Computed values

compound; space group; method; result; experimental value
Zr2RhSi; Amm2; r2SCAN meta-GGA; "mean Bader effective charge Q_B of Zr 1.54 e; mean Bader effective charge Q_B of Rh -1.75 e; mean Bader effective charge Q_B of Si -1.32 e"; -
tetragonal Nb₃Co₅B₂; #127; r2SCAN meta-GGA; "shortest Co–B distance 2.08 Å; shortest Nb–Co distance 2.55 Å; shortest Nb–B distance 2.57 Å"; -
triclinic C₄H₄ClCuN₂S; #2; r²SCAN+rVV10; "second-order elastic constant C24 -3.2 GPa; second-order elastic constant C25 -4.1 GPa; second-order elastic constant C26 0.3 GPa; second-order elastic constant C34 6.6 GPa; second-order elastic constant C35 -6.4 GPa; second-order elastic constant C36 0.4 GPa"; -
rhombohedral Tl₂SrVCl₆; #148; r²SCAN+U+rVV10; chlorine 3p band centre (filled states only, valence band top at zero) -3.42 eV; -
CeIrH3; Cmcm; r2SCAN meta-GGA; site-projected magnetic moment of Ce 0.86 μB; -
YFe2Al2B; P4/mmm; r2SCAN meta-GGA; ρλ product along the least favorable axis 24.4 ×10⁻¹⁶ Ω m²; -
Pt3Ge4; C2/m; r2SCAN meta-GGA; "second-order elastic constant C11 183 GPa; second-order elastic constant C12 95.0 GPa; second-order elastic constant C13 91.3 GPa; second-order elastic constant C22 159 GPa; second-order elastic constant C23 132 GPa; second-order elastic constant C33 189 GPa"; -
tetragonal NbIn; #139; r2SCAN meta-GGA; "mean Bader basin volume V_Bader of Nb 18.1 Å³; mean Bader basin volume V_Bader of In 24.5 Å³"; -
monoclinic Cs₄CuAuAs₂; #12; r²SCAN+rVV10; "As 4s electron count per atom (filled states) 1.8; arsenic 4s band centre (filled states only, valence band top at zero) -10.03 eV; As 4p electron count per atom (filled states) 4.5; arsenic 4p band centre (filled states only, valence band top at zero) -1.61 eV"; -
trigonal SrY₃Al₈; #156; r2SCAN meta-GGA; "Sr 4d projected DOS at the Fermi level (states/eV per Sr atom) 0.58; Y 4d projected DOS at the Fermi level (states/eV per Y atom) 1.04; Al 3p projected DOS at the Fermi level (states/eV per Al atom) 0.32"; -
Ni2HTeO6; P1; r²SCAN+U; "mean Bader basin volume V_Bader of Ni 8.4 Å³; mean Bader basin volume V_Bader of H 2.3 Å³; mean Bader basin volume V_Bader of Te 8.7 Å³; mean Bader basin volume V_Bader of O 12.7 Å³"; -
rhombohedral Mg₂Au₄ZnIn; #166; r2SCAN meta-GGA; "real part of the dielectric function at 633 nm -26; imaginary part of the relative permittivity at 633 nm 27"; -
monoclinic C₁₄H₁₄Br₄Hg₂S₂; #15; r²SCAN+rVV10; "Hg 5d electron count per atom (filled states) 9.9; mercury 5d band centre (filled states only, valence band top at zero) -5.65 eV; C 2p electron count per atom (filled states) 3.2; H 1s electron count per atom (filled states) 0.7; hydrogen 1s band centre (filled states only, valence band top at zero) -5.22 eV; S 3p electron count per atom (filled states) 4.1"; -
rhombohedral KPaP₂; #166; r²SCAN+rVV10; average volume per atom 27.4 Å^3/atom; -
Sr3CaRh; Ima2; r2SCAN meta-GGA; ρλ product along the least favorable axis 37.8 ×10⁻¹⁶ Ω m²; -
monoclinic TlUF₅; #14; r²SCAN+U shifted to the HSE06 gap; "direct optical absorption onset E_onset at 1 μm⁻¹ 3.88 eV; calculated absorption edge offset above E_g 0.48 eV; direct optical absorption onset E_onset at 10 μm⁻¹ 6.91 eV; optical absorption coefficient for vertical transitions at a wavelength of 589 nm 0.00 per μm; ideal PCE at 0.5 μm absorber thickness (direct transitions only) 0.6 %"; -
Ag2Zn2Al3; C2/m; r2SCAN meta-GGA; Fermi-level density of states 0.26 per eV per atom; -
triclinic Ag₆CoF₁₂; #2; r²SCAN+U; "plasma frequency 0.54 eV; Fermi velocity v_F (rms) 0.66 ×10⁵ m/s; ρλ 118 ×10⁻¹⁶ Ω m²; smallest principal plasma frequency 0.44 eV; maximum Drude plasma frequency 0.61 eV; ρλ product along the best axis 96.8 ×10⁻¹⁶ Ω m²"; -
orthorhombic Cu₂AgGa; #59; r2SCAN meta-GGA; "interband contribution to ε_2 at 3 eV 13; interband contribution to ε_2 at 5 eV 4.9"; -
tetragonal PuFeC₂; #129; r2SCAN meta-GGA; "interband contribution to ε_2 at 0.5 eV 40; interband contribution to ε_2 at 0.75 eV 34; interband contribution to ε_2 at 1 eV 31; interband contribution to ε_2 at 1.25 eV 29; interband contribution to ε_2 at 1.5 eV 23; interband contribution to ε_2 at 2 eV 22"; -
monoclinic ZrTaSe₄; #10; r²SCAN+rVV10; calculated band gap 0.00 eV; -
orthorhombic KSb(NO₃)F₃; #61; r2SCAN meta-GGA; average volume per atom 15.5 Å^3/atom; volume 15.63 Å³/atom (diffraction)
trigonal RbAgCeBr₆; #163; r²SCAN+rVV10; hole effective mass in the ab plane 12 m_0; -
tetragonal CsTl(HF₂)₂; #97; r²SCAN shifted to the HSE06 gap with spin–orbit coupling; "direct optical absorption onset E_onset at 1 μm⁻¹ 6.27 eV; calculated absorption edge offset above E_g 0.34 eV; direct optical absorption onset E_onset at 10 μm⁻¹ 6.28 eV; optical absorption coefficient for vertical transitions at a wavelength of 589 nm 0.00 per μm; ideal PCE at 0.5 μm absorber thickness (direct transitions only) 0.0 %"; -
triclinic Rb₆U₂Mo₄O₂₁; #2; r2SCAN meta-GGA; E_f -2.53 eV atom⁻¹; -
Mg2SiO4; Cmc21; HSE06 hybrid DFT; calculated band gap 6.75 eV; Mg2SiO4 (forsterite, Pnma): band gap 8.7 eV (300 K, normal-incidence specular reflectance)
tetragonal Hf₅NbRh₄; #123; r2SCAN meta-GGA; "volume-specific absorption cross-section σ_abs/V of a small sphere in H₂O (400–700 nm) 19 μm²/μm³; volume-specific absorption cross-section σ_abs/V of a small sphere in H₂O (700–1350 nm) 4.7 μm²/μm³"; -
tetragonal Pd₅InS; #123; r2SCAN meta-GGA; "magnitude of e²qQ/h at the S site 2.39 MHz; frequency of the uppermost S NQR line 1.20 MHz"; -
Cs2KUTe4; P2/m; r²SCAN+rVV10; electron effective mass 3.50 m_0; -
Mg2ZrZn; Pmmm; r2SCAN meta-GGA; "interband contribution to ε_2 at 3 eV 11; interband contribution to ε_2 at 5 eV 10"; -
monoclinic C₈H₈Br₂Pt; #14; r²SCAN+rVV10; "mean Bader basin volume V_Bader of Pt 19.3 Å³; mean Bader basin volume V_Bader of C 10.2 Å³; mean Bader basin volume V_Bader of H 6.1 Å³; mean Bader basin volume V_Bader of Br 36.3 Å³"; -
Ag7Al3; C2/m; r2SCAN meta-GGA; calculated band gap 0.00 eV; -